First-principles data

[PET-OMAD-S (machine-learned potential)] monoclinic MgCd7Se3Te5 (Cm): Hill shear modulus = 12.97 GPa, Young's modulus (Voigt–Reuss–Hill average) = 35.32 GPa, Hill-averaged Poisson ratio = 0.361, polycrystalline longitudinal sound velocity = 3.288 km/s, aggregate shear-wave velocity V_S = 1.531 km/s, Debye temperature derived from elastic moduli = 162.3 K
[GFN1-xTB (tight binding)] zinc-blende SiSn: Hill shear modulus = 24.07 GPa, Young's modulus (Voigt–Reuss–Hill average) = 64.14 GPa, stiffness matrix element C11 = 85.49 GPa, stiffness matrix element C12 = 52.86 GPa, stiffness matrix element C44 = 31.24 GPa, Hill-averaged Poisson ratio = 0.332
[MACE-MPA-0 (machine-learned potential)] rhombohedral Pd4Ni3 (R-3m): Hill shear modulus = 63.99 GPa, Young's modulus (Voigt–Reuss–Hill average) = 170.6 GPa, stiffness matrix element C11 = 273.2 GPa, stiffness matrix element C12 = 125.1 GPa, stiffness matrix element C13 = 111.5 GPa, stiffness matrix element C33 = 290.4 GPa
[MACE-MPA-0 (machine-learned potential)] Si2SnGeO8 (Cmm2): Hill shear modulus = 144.2 GPa, Young's modulus (Voigt–Reuss–Hill average) = 357.6 GPa, Hill-averaged Poisson ratio = 0.240, polycrystalline longitudinal sound velocity = 8.788 km/s, aggregate shear-wave velocity V_S = 5.140 km/s, Debye temperature derived from elastic moduli = 800.6 K
[SevenNet-l3i5 (machine-learned potential)] monoclinic Mg2C2O3Se3 (C2): Hill shear modulus = 8.28 GPa, Young's modulus (Voigt–Reuss–Hill average) = 22.48 GPa, Hill-averaged Poisson ratio = 0.358, polycrystalline longitudinal sound velocity = 3.582 km/s, aggregate shear-wave velocity V_S = 1.685 km/s, Debye temperature derived from elastic moduli = 206.8 K
[PET-MAD-S 1.6+D3(BJ) (machine-learned potential)] monoclinic Sb4S3Se3 (Pm): Hill shear modulus = 14.43 GPa, Young's modulus (Voigt–Reuss–Hill average) = 36.09 GPa, Hill-averaged Poisson ratio = 0.251
[PET-OMAD-S (machine-learned potential)] monoclinic InScAlN3 (Cm): Hill shear modulus = 55.95 GPa, Young's modulus (Voigt–Reuss–Hill average) = 149.2 GPa, Hill-averaged Poisson ratio = 0.334, polycrystalline longitudinal sound velocity = 6.833 km/s, aggregate shear-wave velocity V_S = 3.415 km/s, Debye temperature derived from elastic moduli = 482.6 K
[SevenNet-l3i5 (machine-learned potential)] rhombohedral Hg3Zn2S3Se2 (R3m): Hill shear modulus = 16.04 GPa, Young's modulus (Voigt–Reuss–Hill average) = 43.63 GPa, stiffness matrix element C11 = 75.47 GPa, stiffness matrix element C12 = 40.45 GPa, stiffness matrix element C13 = 36.62 GPa, stiffness matrix element C33 = 88.96 GPa
[MACE-MPA-0 (machine-learned potential)] cubic Cu3Sb2P4 (P-43m): Hill shear modulus = 16.33 GPa, Young's modulus (Voigt–Reuss–Hill average) = 45.14 GPa, stiffness matrix element C11 = 82.44 GPa, stiffness matrix element C12 = 54.95 GPa, stiffness matrix element C44 = 18.31 GPa, Hill-averaged Poisson ratio = 0.383
[DFT-LDA] AlN (F-43m): Hill shear modulus = 123.8 GPa, Young's modulus (Voigt–Reuss–Hill average) = 310.7 GPa, stiffness matrix element C11 = 300.5 GPa, stiffness matrix element C12 = 166.7 GPa, stiffness matrix element C44 = 186.7 GPa [expt.: AlN (P63mc): shear modulus 130.8 GPa, Young's modulus 345 GPa (bulk value)]
[MACE-MPA-0+D3(BJ) (machine-learned potential)] HgZnS2 (P63mc): Hill shear modulus = 20.26 GPa, Young's modulus (Voigt–Reuss–Hill average) = 55.12 GPa, stiffness matrix element C11 = 89.62 GPa, stiffness matrix element C12 = 53.20 GPa, stiffness matrix element C13 = 45.93 GPa, stiffness matrix element C33 = 128.2 GPa
[MACE-MPA-0 (machine-learned potential)] TaZrSi2 (Pmc21): Hill shear modulus = 101.2 GPa, Young's modulus (Voigt–Reuss–Hill average) = 254.1 GPa
[SevenNet-l3i5 (machine-learned potential)] alpha-titanium (P63/mmc): Hill shear modulus = 17.01 GPa, Young's modulus (Voigt–Reuss–Hill average) = 48.70 GPa, stiffness matrix element C11 = 134.7 GPa, stiffness matrix element C12 = 110.6 GPa, stiffness matrix element C13 = 107.5 GPa, stiffness matrix element C33 = 143.4 GPa [expt.: shear modulus 43 GPa (α hcp), Young's modulus 116 GPa (α, hcp, annealed), C11 160 GPa (single crystal), C12 92 GPa (hcp alpha, single crystal, ultrasonic), C13 66 GPa (α (hcp), single crystal, 298 K), C33 181 GPa (hcp)]
[PET-OMat-S (machine-learned potential)] orthorhombic Fe2IrPdNi4 (Pmmm): Hill shear modulus = 92.28 GPa, Young's modulus (Voigt–Reuss–Hill average) = 236.3 GPa
[PET-OMat-S (machine-learned potential)] PtPdSi (F-43m): Hill shear modulus = 35.23 GPa, Young's modulus (Voigt–Reuss–Hill average) = 98.95 GPa, stiffness matrix element C11 = 207.1 GPa, stiffness matrix element C12 = 155.1 GPa, stiffness matrix element C44 = 43.22 GPa, Hill-averaged Poisson ratio = 0.404
[PET-OMAD-S (machine-learned potential)] monoclinic Ge11Sn3 (Cm): Hill shear modulus = 30.37 GPa, Young's modulus (Voigt–Reuss–Hill average) = 77.21 GPa, Hill-averaged Poisson ratio = 0.271, empirical Vickers hardness estimate = 4.586 GPa, polycrystalline longitudinal sound velocity = 4.215 km/s, aggregate shear-wave velocity V_S = 2.362 km/s